Simulation summary

## rutile-type SiO2(110) slab, t_film = 11.8 Å
WC results
calculated VBM–CBM gap: 3.93 eV
experiment: bulk SiO2 (P42/mnm): optical gap = 8.75 eV (single crystal, 290 K, optical absorption threshold)

## AgCd (P-6m2), (11-20) surface, 7.5 Å film
GGA-PBEsol results
calculated VBM–CBM gap: 0.00 eV
experiment: bulk AgCd (Pm-3m): band gap = 0 eV (metallic, no gap)

## Ni2ZnCu (#225)
LDA results
calculated VBM–CBM gap: 0.00 eV

## Al4SbAs3 (P-43m)
PBE+D3(BJ) results
calculated VBM–CBM gap: 0.80 eV